Compound, Space group, Theory, V/N [Å³/atom], experimental value
Sr3CrSe5, P63/mcm, r2SCAN, 25.1, -
RbK(OH)2, I4/m, r2SCAN+rVV10, 13.6, -
TiCoBi, F-43m, r2SCAN, 17.9, -
Dy2CuGe4O12, P-1, r2SCAN+rVV10, 13.0, volume 13.24 Å³/atom (diffraction)
Zr2Nb2C3, C2/m, r2SCAN, 13.8, -
Mn3Pd5, Cmmm, r2SCAN, 14.8, -
FeTiO3, Cc, r2SCAN+U, 10.5, FeTiO3 (R-3): volume 10.53 Å³/atom (diffraction)
BaGa2Te2Se2, Cccm, r2SCAN+rVV10, 32.1, -
Ir2O5, C2/c, r2SCAN, 10.6, -
Ag2MnF6, P-3, r2SCAN+U, 13.1, -
ordered Mg0.75Cd0.25Te, P-4m2, HSE06, 34.2, -
Li2Mn4N3, P21/c, r2SCAN, 10.8, -
LiAgF3, Cmmm, r2SCAN, 12.2, -
TiV3O9, Cc, HSE06, 15.5, -
Ag3Cu3P2S8, P1, r2SCAN, 19.2, -
cubic perovskite CsCaH3, -, r2SCANh, 19.5, -
LiMnVO4, Cmcm, r2SCAN+U, 11.3, "volume 11.45 Å³/atom (297 K, diffraction)"
Ba5(BO3)3Cl, C2221, PBE0, 17.2, -
KBaP3O9, P-1, r2SCAN+rVV10, 14.9, -
Mg2MnFe3, R-3m, r2SCAN, 14.8, -
LaPt2, Cmmm, r2SCAN, 22.9, LaPt2 (Fd-3m): volume 19.43 Å³/atom (diffraction)
AgGaGeTe4, I-4, r2SCAN+rVV10, 30.8, -
ordered In0.5Ga0.5As0.5P0.5, R3m, r2SCAN, 24.2, -
Te2Se, P63mc, r2SCAN+rVV10, 30.5, -